First-principles data

With DFT (PBEsol), we obtain for a neutral Pt-on-Si antisite in PtPdSi (space group I-4m2) (24-atom cell) an electronic DOS in a window of about ±0.4 eV centered on the Fermi energy of 0.416 states/eV per atom. Calculations on a neutral Ir monovacancy in IrTe₂ (space group P3̄m1) (Ir-rich limit, 27-atom supercell) with DFT (LDA) (remark: doubtful: it includes the strain energy of another functional's geometry) yield a formation energy E_f of 1.1 eV. Calculations on a neutral O interstitial in alpha-Sn (space group Fd-3m) (32-atom cell, from the pure elements) with DFT (r2SCAN) yield a formation energy E_f of -1.4 eV. With DFT (PBE), we obtain for a (010)-oriented surface of Pt₂GeSi (space group P2₁/m) (5.5 Å thick film) (remark: doubtful: it includes the strain energy of another functional's geometry) a surface energy γ of 1.3 J/m². Calculations on the (010) surface of Ge2N2O (space group Cmc21) (5.8 Å film) with DFT (PBE) yield an electron affinity (EA) of 4.9 eV. With DFT (PBE), we obtain for Co₄HfZrSi₄ (space group Cmmm) (remark: doubtful: it includes the strain energy of another functional's geometry) a formation enthalpy of -0.7 eV/atom. In experiments on Co (cubic close-packed (fcc), nanocrystalline, Fm-3m), the ordered moment is 1.8 μB (film, 21.6 nm, for Co, 300 K, SQUID magnetometry). With RPBE, we obtain for fcc Co an electronic DOS in a window of about ±0.2 eV centered on the Fermi energy of 1.144 states/eV per atom, a mean magnitude of the group velocity on the Fermi surface of 3.778 10⁵ m/s, a spin polarization near the Fermi level of -74.44 % and a maximum local spin moment of 1.630 μB. With DFT (PBE), we obtain for a (100)-oriented surface of Al₂Cu (space group C2/m) (13.4 Å thick film) a WF of 4.2 eV. Calculations on a substitutional Zn impurity at the Al site in NiAl (space group R3̄m) (1/16 substitution) with DFT (PBEsol) yield a length of lattice vector a of 2.696 Å, a c-axis lattice parameter of 11.60 Å, a mean dopant–neighbour distance over the 12 closest atoms of 2.588 Å and a volume change per atom of -0.293 %. With PET-OMAD-S (machine-learned potential), we obtain for MoW2O9 (space group P-3m1) (remark: doubtful: the cell and its end members may not have kept one structure) a ΔH_mix relative to WO₃ (Pm3̄m) and MoO₃ (Pm3̄m) of 1.303 meV atom⁻¹. Calculations on a neutral F self-interstitial in Li₄NF (space group I4₁/a) (supercell of 24 atoms) with DFT (r2SCAN) yield a total spin moment per cell of 1 μB and a maximum local spin moment of 0.247 μB. Calculations on a substitutional Al impurity at the Si site (site 1 of 4) in ZrTi₃Si₄ (space group Pm) (3.12% Al-doped) with DFT (r2SCAN) yield an electronic DOS in a window of about ±0.4 eV centered on the Fermi energy of 0.358 states/eV per atom. In the lab, MgZn2 (P63/mmc) shows a band gap of 0 eV (metallic, no gap). Calculations on C14 MgZn₂ with DFT (LDA) yield a theoretical energy band gap of 0.0 eV. Calculations on GaAlN₂ (space group P3m1) with DFT (PBE) yield a formation enthalpy of -0.9 eV/atom. Calculations on a (100)-oriented surface of AlTaO₄ (space group I4̄m2) (5.7 Å thick film) with DFT (LDA) yield an ionization potential of 6.3 eV. With RPBE, we obtain for a neutral Li monovacancy in monoclinic Li₂CO₃ (supercell of 36 atoms) (remark: doubtful) a total spin moment per cell of 0.002 μB and a maximum local spin moment of 0.090 μB. With DFT (r2SCAN), we obtain for a neutral F interstitial in rock-salt PbSe (space group Fm-3m) (32-atom cell, Se-rich) a formation energy E_f of -2.0 eV. With DFT (r2SCAN), we obtain for Ca6AsNSb2 (space group Fm-3m) a formation enthalpy of -1.2 eV/atom. With r2SCAN+D3(BJ), we obtain for a substitutional S impurity at the Br site (site 4 of 12) in NaLiNb₂Br₁₂ (space group Pc) (1/24 substitution) (remark: doubtful: it includes the strain energy of another functional's geometry) a substitutional energy of 2.0 eV. With rev-vdW-DF2, we obtain for O substituting for N in BN (space group Fmm2) (under +0.75% of biaxial strain in the (010) plane, 1 in 12) a substitutional energy of 1.0 eV. Calculations on Fe₄HfMnO₈ (space group F4̄3m) with DFT (PBEsol) (remark: not the ground state) yield an electronic DOS in a window of about ±0.4 eV centered on the Fermi energy of 0.748 states/eV per atom, a spin polarization near the Fermi level of -27.19 % and a maximum local spin moment of 3.737 μB. With DFT (r2SCAN), we obtain for HfTi3N4 (space group Pmmm) an electronic DOS in a window of about ±0.4 eV centered on the Fermi energy of 0.377 states/eV per atom. With PW91, we obtain for a (110)-oriented surface of zincblende SiGe (3.9 Å thick hydrogen-passivated film) an electron affinity (EA) of 2.9 eV. With DFT (PBEsol), we obtain for the (010) surface of CrFeB2 (space group Pmc21) (8.1 Å film) an electronic DOS in a window of about ±0.2 eV centered on the Fermi energy of 0.685 states/eV per atom, a spin polarization near the Fermi level of 23.32 % and a maximum local spin moment of 1.503 μB. Calculations on a substitutional Cr impurity at the Ni site (site 3 of 3) in Rb₄Pd₃Ni₃S₈ (space group C2) (1/6 substitution) with DFT (r2SCAN) yield a length of lattice vector a of 5.896 Å, a b-axis lattice constant of 27.41 Å, a c-axis lattice parameter of 6.058 Å, a mean dopant–neighbour distance over the 4 closest atoms of 2.374 Å and a volume change per atom of 1.176 %. Calculations on Ge₃CSi₁₂ (space group Pm) with DFT (PBEsol) yield a mean atomic volume of 19 Å3/atom. With SevenNet-0 (machine-learned potential), we obtain for InAlN2 (space group Pmc21) a mean atomic volume of 13 Å3/atom. Calculations on SnGe₃ (space group P3m1) with DFT (LDA) yield an electronic DOS in a window of about ±0.2 eV centered on the Fermi energy of 0.068 states/eV per atom. Calculations on a 2D form of MoSSe (space group P3m1) (2-layer-thick film) with rev-vdW-DF2 yield an electron affinity (EA) of 4.8 eV. Calculations on Ni₂Al₅ (space group C2/m) with DFT (PBEsol) yield an electronic DOS in a window of about ±0.4 eV centered on the Fermi energy of 0.344 states/eV per atom. Calculations on a (100)-oriented surface of tetragonal ZrOS (space group P4/nmm) (5.4 Å thick film) with DFT (r2SCAN) yield an electron affinity (EA) of 3.9 eV. Calculations on a 2D form of Hf₂ZrSeS₅ with PET-MAD-S 1.6 (machine-learned potential) yield an enthalpy of mixing from the two-dimensional end members Hf₂ZrS₆ and Hf₂ZrSe₆ of the same structure type of 0.463 meV atom⁻¹.